Simulation summary

When Nb$_{3}$InO$_{9}$ (P2$_{1}$, monoclinic) is calculated with an optimally tuned hybrid with spin-orbit coupling, the calculated bandgap energy is 4.55 eV.
When Zn$_{5}$SeS$_{4}$ (I$\bar{4}$m2, tetragonal) is calculated with r2SCANh, the calculated bandgap energy is 3.07 eV.
We ran r2SCAN on HoGaO3 (Pnma) (remark: 4f levels left out) and found that its calculated bandgap energy is 4.79 eV.
We ran HSE06 on CsScSe$_{2}$O$_{8}$ (P$\bar{3}$, trigonal) and found that its calculated bandgap energy is 6.31 eV.
When AlGeP (P3m1, trigonal) is calculated with HSE06, the calculated bandgap energy is 1.29 eV.
We ran DD-RSH-CAM with spin-orbit coupling on LaCd$_{3}$C$_{2}$N$_{4}$F$_{5}$ (Cm, monoclinic) and found that its calculated bandgap energy is 4.92 eV.
We ran HSE06 on V2Si4O11 (P-1) and found that its calculated bandgap energy is 3.22 eV.
We ran r2SCAN+rVV10 on Ge$_{2}$TeSe (Pm, monoclinic) and found that its calculated bandgap energy is 0.00 eV.
When Bi$_{2}$Ca$_{3}$O (Cmcm, orthorhombic) is calculated with HSE06 with spin-orbit coupling, the calculated bandgap energy is 0.00 eV.
When Sb$_{4}$SiSe$_{8}$ (F$\bar{4}$3m, cubic) is calculated with r2SCAN+rVV10, the calculated bandgap energy is 0.74 eV.
We ran evGW0 on lithium aluminum selenide (Pna2$_{1}$, orthorhombic) and found that its calculated bandgap energy is 5.21 eV. In the lab, it shows a band gap of 3.6 eV (powder, optical band gap).
We ran HSE06 on Na5InCl8 (Cmmm) and found that its calculated bandgap energy is 5.19 eV.